DFT results

tetragonal Pd₂BaP₂ in P4/mmm by PET-OMat-S (machine-learned potential) -> volume per atom 21.3 A^3/atom
rhombohedral Al₂GaYO₆ in R32 by DFT (PBEsol) (remark: without LO-TO splitting) -> highest optical phonon frequency at Γ 772 cm-1
monoclinic SnGe₇Se₅Te₃ in Pm, +1.5% biaxial strain in the (001) plane by rev-vdW-DF2 -> unit cell dimension a 8.955 Å, b 4.124 Å, c-axis length 12.29 Å, mass per unit volume 5.521 g/cm3, average nearest-neighbor distance 2.654 Å, minimum first-shell distance around Se 2.559 Å
cubic Ag₆MgCl₈ in Fm3̄m by DFT (PBEsol) -> unit cell dimension a 10.85 Å, mass per unit volume 4.969 g/cm3, average nearest-neighbor distance 2.622 Å
Mg4Se3S5 in P1 by HSE06@PBE -> theoretical E_g 1.30 eV
Mo₂SSe₃, sheet by LAK (remark: doubtful) -> electron affinity (EA) 3.66 eV
trigonal AlBNP in P3m1, -1% biaxial strain in the (0001) plane by PET-OMat-S (machine-learned potential) -> wavenumber of the lowest-lying optical phonon at the Brillouin zone centre (negative if imaginary) 173.7 cm-1
hexagonal Ru₉Re in P6̄m2, +1% biaxial strain in the (0001) plane by MACE-MPA-0 (machine-learned potential) -> volume per atom 14.2 A^3/atom
orthorhombic ZnCdSSe in Pmm2, +2% biaxial strain in the (010) plane by Stillinger-Weber (force field) -> volume per atom 24.4 A^3/atom
rhombohedral GaInSe₂ in R3m by r2SCAN+D3(BJ) -> theoretical E_g 0.91 eV
tetragonal LaAlO₃ (lanthanum aluminum oxide) in I4/mcm by GW (G₀W₀@PBE) -> theoretical E_g (direct) 4.981 eV [experimental value: LaAlO3 (R-3c): band gap 5.6 eV (single crystal, optical measurement)]
monoclinic In₂GeSiO₇ in Cm by SevenNet-l3i5+D3(BJ) (machine-learned potential) -> bulk modulus 129 GPa